DFT-PBEsol predicts that NaTbO2 (I41/amd) has an enthalpy of formation of -2.82 eV per atom. DFT-PBEsol gives hexagonal YCu2Al3 (P6/mmm) a lowest zone-centre optic mode frequency (negative when imaginary) of 123.9 cm⁻¹. PET-OMat-S (machine-learned potential) predicts that Lu2Al3P3S3 (Pmm2) (remark: without LO-TO splitting) has a highest-frequency Γ mode without LO–TO splitting of 438 cm⁻¹. DFT-HSE06 predicts that orthorhombic Ni5Si (Pmmn) (non-spin-polarized) (remark: doubtful: it includes the strain energy of another functional's geometry) has a total energy relative to the FM-initialised calculation of 147.6 meV per Ni atom. r2SCAN+rVV10 gives rhombohedral KRhS2 (R3m) an average electron effective mass of 0.44 m0. MACE-MPA-0 (machine-learned potential) predicts that Li5IrO4 (C2/m) has a K_0 of 71 GPa. DFT-r2SCAN predicts that hexagonal WNi7 (P-6m2) has a volume of 11.1 Å3/atom. SevenNet-0+D3(BJ) (machine-learned potential) gives trigonal La2Y3ScS9 (P3m1) a K_0 of 69 GPa. rev-vdW-DF2 predicts that triclinic Sb4SeO7 (P-1) has a volume of 16.0 Å3/atom. DFT-PBEsol gives manganese aluminium boride MAB phase (Cmmm) (uniaxial [001] strain of -1%) a magnetization M of 0.12 Bohr magnetons per atom. PBEsol+DMFT gives tetragonal FeRh3Al2 (P4/mmm) (-1.6% equibiaxial strain in (001)) a largest long-lived d-shell local moment in the paramagnetic state of 2.898 Bohr magnetons and a largest unscreened (instantaneous) d-shell local moment of 3.039 Bohr magnetons. DFT-r2SCAN predicts that tetragonal La2Pd4GaAl3 (P-4m2) has a volume of 19.7 Å3/atom. PET-OMAD-S+D3(BJ) (machine-learned potential) predicts that monoclinic C2H4N2O2 (P2_1/c) has a volume of 8.4 Å3/atom. Experimentally, it has a volume of 8.97 Å³/atom (100 K, diffraction). BEEF-vdW predicts that trigonal Pt4SSe6Te (P3m1) has a density of states within about 0.4 eV of the Fermi energy of 0.285 states/eV per atom. DD-r2SCANH predicts that tetragonal Nb2Co2SiGe (P-4m2) (uniaxial strain ∥ [001]: +2.4%, transverse dimensions constant) has a calculated min. direct gap of 1.718 eV. r2SCAN+rVV10 gives CaAg2Si2 (I4/mmm) (+1.2% biaxial strain in the (100) plane) a density of states within about 0.2 eV of the Fermi energy of 0.272 states/eV per atom, a total energy per atom referenced to zero strain of 3.013 meV per atom and a mean in-plane normal stress in the tension-positive convention of 2.033 GPa. DFT-r2SCAN gives SrHOI (C2/m) an average electron effective mass of 0.33 m0. DFT-r2SCAN gives cubic VNi2Al (Fm-3m) a cell length a of 5.749 angstrom, a calculated density of 6.829 g/cc and an average nearest-neighbor distance ⟨d_NN⟩ of 2.489 angstrom. In the lab, it shows a = 5.8 Å. DFT-PBEsol predicts that Mg3ErTe4 (Cmmm) has a density of states within about 0.2 eV of the Fermi energy of 1.101 states/eV per atom, an electron spin polarization in an energy window around E_F of -91.67 % and a maximum local spin moment of 2.304 Bohr magnetons. DFT-PBEsol predicts that rhombohedral Pb4S2SeTe (R3m) (R3m chemical order, 10% hetero-pairs) has a volume of 28.2 Å3/atom. PET-OMat-S (machine-learned potential) predicts that CoWSb2 (P63/mmc) has a Hill shear modulus of 52.15 GPa, a Hill Young's modulus E_H of 138.5 GPa, a c11 of 165.8 GPa, a c12 of 98.69 GPa, a c13 of 125.3 GPa and a c33 of 200.8 GPa. DFT-r2SCAN predicts that monoclinic Ti6Si2BC (C2/m) (+1% equibiaxial strain in (001)) has a cell length a of 10.44 angstrom, a lattice parameter b of 3.254 angstrom, a c of 8.296 angstrom, a calculated density of 4.314 g/cc, an average nearest-neighbor distance ⟨d_NN⟩ of 2.245 angstrom and a minimum first-shell distance around Si of 2.628 angstrom. r2SCAN+rVV10 gives hexagonal scandium monosulphide (P6_3/mmc) a volume of 17.9 Å3/atom. When ScS (Fm-3m) is measured, the volume is 17.23 Å³/atom (diffraction). DFT-PBEsol predicts that orthorhombic Co2Au3In2Bi (Pmm2) (pressurized to 8 GPa) has a density of states within about 0.2 eV of the Fermi energy of 0.885 states/eV per atom, an electron spin polarization in an energy window around E_F of -52.88 % and a maximum local spin moment of 1.250 Bohr magnetons.